Within r²SCANh, ordered Hf₀.₂₅Ti₀.₇₅O₂ (P2, no. 3) is found to have a calculated direct gap Eg,dir of 3.981 eV.
Within PBE, SbFeO₃ (R3c, no. 161) (+0.75% shear deformation between [112̄0] and [0001]) is found to have a largest atomic spin magnetic moment of 3.683 μB.
Within PBE, ordered Sn₀.₅GeSi₁.₅N₄ (Pm, no. 6) is found to have a minimum first-shell coordination distance d_min of Sn of 1.976 Å and a maximum first-shell bond length around tin of 2.026 Å.
Se (R-3) was studied in LDA, where its calculated direct gap Eg,dir equals 1.262 eV. When Se (P3221) is measured, the smallest direct gap is 1.95 eV (at an unstated temperature).
ordered Cd₀.₅Hg₀.₅Br₂ (P4̄m2, no. 115) was studied in GW (G₀W₀@PBE), where its calculated band gap equals 3.07 eV.
A sheet of CuInP2Se6 (+2% uniaxial strain along a shortest lattice vector, other dimensions held) was studied in r²SCAN, where its ionisation energy equals 5.20 eV.
2H-Si₀.₅Ge₀.₅ was studied in revPBE, where its elastic stiffness coefficient c33 equals 172.0 GPa and its elastic stiffness coefficient c44 equals 44.01 GPa.
PtNi3Ge4 (P4/mmm) was studied in LDA, where its calculated band gap equals 0.00 eV.
FeSiO₃ (C2/c, no. 15) was studied in PBE+U, where its atomic volume equals 11.7 A^3/atom. In the lab, FeSiO3 (Pbca) shows a volume of 10.94 Å³/atom (diffraction).
Within HSE06, a 2D slab of Hf₃S₅Se (biaxially strained in plane by +1.5%) is found to have a calculated direct gap Eg,dir of 2.648 eV.
Within HSE06, a sheet of Ga4TeSe2S (remark: doubtful) is found to have an ionisation energy of 6.01 eV.
PbTe (Pm-3m) was studied in PBE, where its DOS within ~0.2 eV of EF equals 0.594 states/eV per atom and its Fermi-surface average of vF equals 5.926 10⁵ m/s.
Within PBEsol, NiTi₂Si₆ (Immm, no. 71) is found to have a theoretical density of 3.969 g/cm3, an average nearest-neighbor distance ⟨dNN⟩ of 2.449 Å, a length of lattice vector a of 3.459 Å, a length of lattice vector b of 7.264 Å, a length of lattice vector c of 10.75 Å and an average Ti-site bond length (8 nearest neighbors) of 2.608 Å.
hexagonal LaCl₃ (under an applied pressure of 6 GPa) was studied in PET-OMAD-S (machine-learned potential), where its atomic volume equals 23.2 A^3/atom.
Within PET-OMat-S (machine-learned potential), AlTi₂C MAX phase (P6₃/mmc, no. 194) (under an applied pressure of 3 GPa) (remark: without LO-TO splitting) is found to have a highest-frequency Γ mode without LO–TO splitting of 663 cm-1.
Within LDA, PbMg (P4/mmm, no. 123) ((001) biaxial strain, ε = +1.2%) (remark: doubtful) is found to have a softest optical mode frequency at q = 0 (negative if unstable) of 162.5 cm-1.
Within RPBE, PbZrO3 (P4mm) (on the lattice of PbTiO3) is found to have a calculated direct gap Eg,dir of 2.619 eV.
Within PBE, Pb₃CuZr₅ (P6₃/mcm, no. 193) ((101̄0) biaxial strain, ε = +0.5%) is found to have an atomic volume of 22.3 A^3/atom.
Within PBE0@PBE, ordered Ge₀.₁₂₅Si₀.₈₇₅C (P3m1, no. 156) (+2% strain along [0001], no Poisson relaxation) is found to have a calculated band gap of 3.43 eV.
Within WC, InPS4 (I-4) is found to have a calculated band gap of 2.24 eV. Measurements on it find a band gap of 3.44 eV.
Within HSE06@PBE, M'-type TaYO₄ is found to have a calculated direct gap Eg,dir of 6.378 eV. In experiments on TaYO4 (C2/c), the band gap is 5.0 eV (transmittance).
Pb3SSe2 (P-3m1) was studied in PBE (remark: doubtful), where its direction-averaged hole mass mh (harmonic mean) equals 0.126 mₑ.
B2 YAg was studied in r²SCAN, where its theoretical density equals 6.845 g/cm3, its average nearest-neighbor distance ⟨dNN⟩ equals 3.142 Å, its length of lattice vector a equals 3.628 Å and its average Ag-site bond length (8 nearest neighbors) equals 3.142 Å. In experiments on it, a = 3.62 Å (CsCl type, 298 K).
Within PET-OMat-S (machine-learned potential), Ba2TiSnO6 (P4/mmm) (-3% biaxial strain in the (110) plane, other dimensions held) is found to have an energy relative to the unstrained structure of 30.82 meV per atom and a mean in-plane stress σ∥ (positive = tensile) of -12.78 GPa.